rhodonite (MnSiO3) (P-1): theory against experiment

### Volume
| source | value | notes |
|---|---|---|
| r²SCAN+U | 11.65 Å³/atom | calculated |
| lab | 11.60 Å³/atom | diffraction |

### Static dielectric constant
| source | value | notes |
|---|---|---|
| r²SCAN+U, with HSE06's ε∞ | 9 | calculated |
| r²SCAN+U and HSE06 | 9.02 | calculated |
| lab | 7.1 | rhodonite |

### Density
| source | value | notes |
|---|---|---|
| r²SCAN+U | 3.74 g/cm³ | calculated |
| lab | 3.72 g/cm³ | 298 K |
| lab | 3.62 g/cm³ | rhodonite, natural mineral, specific gravity |
| lab | 3.58 g/cm³ | - |
| lab | 3.71 g/cm³ | rhodonite, 298 K |

### Formation energy
| source | value | notes |
|---|---|---|
| r²SCAN+U | -2.71 eV/atom | calculated |
| lab | -301.3 kcal/mol, or -2.613 eV/atom | formation enthalpy, 298 K |
| lab | -1320.9 kJ/mol, or -2.738 eV/atom | formation enthalpy, 298 K |
| lab | -1321 kJ/mol, or -2.739 eV/atom | formation enthalpy, rhodonite (triclinic pyroxenoid), 298.15 K, calorimetry and phase equilibria |

### Curie-Weiss temperature
| source | value | notes |
|---|---|---|
| r²SCAN+U | -29 K | calculated |
| lab | -45 K | triclinic |